First-principles data

We ran PET-OMat-S (machine-learned potential) on rutile-type O2Ta (remark: without LO-TO splitting) and found that its top zone-centre optical mode is 671 cm⁻¹. We ran DFT-r2SCAN on CaF2 (Pnnm) (remark: without LO-TO splitting) and found that its top zone-centre optical mode is 435 cm⁻¹. Measurements on CaF2 (fluorite, Fm-3m) find a highest zone-centre phonon of 323 cm⁻¹ (single crystal, 300 K, Raman spectroscopy). When MgO (P3m1, trigonal) (at the lattice parameters of ZnO) is calculated with DFT-r2SCAN (remark: without LO-TO splitting), the top zone-centre optical mode is 684 cm⁻¹. In experiments on unstrained MgO (rocksalt, Fm-3m), the highest zone-centre phonon is 396.5 cm⁻¹ (single crystal, 295 K, infrared reflectance). We ran SevenNet-l3i5 (machine-learned potential) on AlAuS4Sn (I-4, tetragonal) (at the lattice parameters of AgAlSnS4) (remark: without LO-TO splitting) and found that its top zone-centre optical mode is 409 cm⁻¹. We ran rev-vdW-DF2 on AgHf2Pd (P4/mmm, tetragonal) (remark: without LO-TO splitting) and found that its top zone-centre optical mode is 134 cm⁻¹. When Li3In (Fm-3m) (at 3 GPa) is calculated with DFT-HSE06 (remark: without LO-TO splitting), the top zone-centre optical mode is 393 cm⁻¹. We ran DFT-r2SCAN on 8H-SZn (P63mc, hexagonal) (+1.6% (11-20) biaxial strain) (remark: without LO-TO splitting) and found that its top zone-centre optical mode is 333 cm⁻¹. In experiments on unstrained SZn (F-43m), the highest zone-centre phonon is 277 cm⁻¹ (Raman scattering at room temperature). We ran DFT-PBEsol on Al3Mo2Ni (R-3m, rhombohedral) (remark: without LO-TO splitting) and found that its top zone-centre optical mode is 591 cm⁻¹. When BaClLaO2 (P4mm, tetragonal) is calculated with DFT-PBEsol (remark: without LO-TO splitting), the top zone-centre optical mode is 395 cm⁻¹. When PbHgS2 (Pmn21) (at 1 GPa) is calculated with DFT-r2SCAN (remark: without LO-TO splitting), the top zone-centre optical mode is 272 cm⁻¹. When Cd3ZnO4 (P-43m) (+1% biaxial strain in the (110) plane) is calculated with MACE-MPA-0+D3(BJ) (machine-learned potential) (remark: without LO-TO splitting), the top zone-centre optical mode is 483 cm⁻¹. We ran DFT-r2SCAN on Cu2GaRh (P4/mmm, tetragonal) (+2% [110] uniaxial strain) (remark: without LO-TO splitting) and found that its top zone-centre optical mode is 244 cm⁻¹. We ran DFT-PBEsol on Hf3NbPd8 (C2/m, monoclinic) (at the lattice parameters of NbV3Pd8) (remark: without LO-TO splitting) and found that its top zone-centre optical mode is 270 cm⁻¹. We ran DFT-HSE06 on AlGeNi (F-43m, cubic) (under 16 GPa) (remark: without LO-TO splitting) and found that its top zone-centre optical mode is 346 cm⁻¹. We ran AM05 on Cs3HO4Se (P-43m, cubic) (remark: without LO-TO splitting) and found that its top zone-centre optical mode is 812 cm⁻¹. We ran vdW-DF3-opt1 on L12 TiIr3 (Pm-3m) (+2% biaxial strain in the (111) plane) (remark: without LO-TO splitting) and found that its top zone-centre optical mode is 210 cm⁻¹. We ran DFT-r2SCAN on B4P2AsSb (Pmm2) (at 20 GPa) (remark: without LO-TO splitting) and found that its top zone-centre optical mode is 844 cm⁻¹. We ran rev-vdW-DF2 on S2Te2WZr (P3m1, trigonal) (under 6 GPa) (remark: without LO-TO splitting) and found that its top zone-centre optical mode is 396 cm⁻¹. When AsGa4NP2 (R3m, rhombohedral) is calculated with DFT-PBEsol (remark: without LO-TO splitting), the top zone-centre optical mode is 578 cm⁻¹. When MgCd2HgS4 (P3m1) is calculated with DFT-r2SCAN (remark: without LO-TO splitting), the top zone-centre optical mode is 357 cm⁻¹. When Cu2ZnSiSSe3 (Cm) (+1.6% biaxial strain in the (001) plane, other dimensions held) is calculated with DFT-PBEsol (remark: without LO-TO splitting), the top zone-centre optical mode is 429 cm⁻¹. We ran DFT-r2SCAN on NaSr2InI2Br4 (P1) (at 0.5 GPa) (remark: without LO-TO splitting) and found that its top zone-centre optical mode is 152 cm⁻¹. We ran MACE-MPA-0 (machine-learned potential) on MoNi (Pmma, orthorhombic) (at the lattice parameters of MoPt) (remark: without LO-TO splitting) and found that its top zone-centre optical mode is 141 cm⁻¹. We ran DFT-PBEsol on MgPb3S5Sn (R3m, rhombohedral) (remark: without LO-TO splitting) and found that its top zone-centre optical mode is 275 cm⁻¹. When HfPt3S8 (P-3m1, trigonal) (+3% (0001) biaxial strain, out-of-plane dimension fixed) is calculated with MACE-MPA-0+D3(BJ) (machine-learned potential) (remark: without LO-TO splitting), the top zone-centre optical mode is 321 cm⁻¹. When La4O4TeS (Cmmm) (+1.6% biaxial strain in the (100) plane, other dimensions held) is calculated with DFT-r2SCAN (remark: without LO-TO splitting), the top zone-centre optical mode is 522 cm⁻¹. We ran PET-OMat-S (machine-learned potential) on PbSn3Te4 (Cmmm, orthorhombic) (remark: without LO-TO splitting) and found that its top zone-centre optical mode is 112 cm⁻¹. When corundum-type In2O3 (-0.75% (11-20) biaxial strain) is calculated with DFT-r2SCAN (remark: without LO-TO splitting), the top zone-centre optical mode is 618 cm⁻¹. When In2O3 (R-3c) is measured, the highest zone-centre phonon is 590 cm⁻¹ (the highest Raman-active mode, of Eg symmetry, at room temperature, by Raman scattering, on a powder). When Cr3Sb8W (P422, tetragonal) is calculated with PET-OMat-S (machine-learned potential) (remark: without LO-TO splitting), the top zone-centre optical mode is 258 cm⁻¹. When GaHfMo (Imma, orthorhombic) is calculated with DFT-PBEsol (remark: without LO-TO splitting), the top zone-centre optical mode is 348 cm⁻¹. When GeTe2 (P63mc, hexagonal) is calculated with rVV10 (remark: without LO-TO splitting), the top zone-centre optical mode is 151 cm⁻¹. We ran rVV10 on BSe (P-3m1, trigonal) (remark: without LO-TO splitting) and found that its top zone-centre optical mode is 1009 cm⁻¹.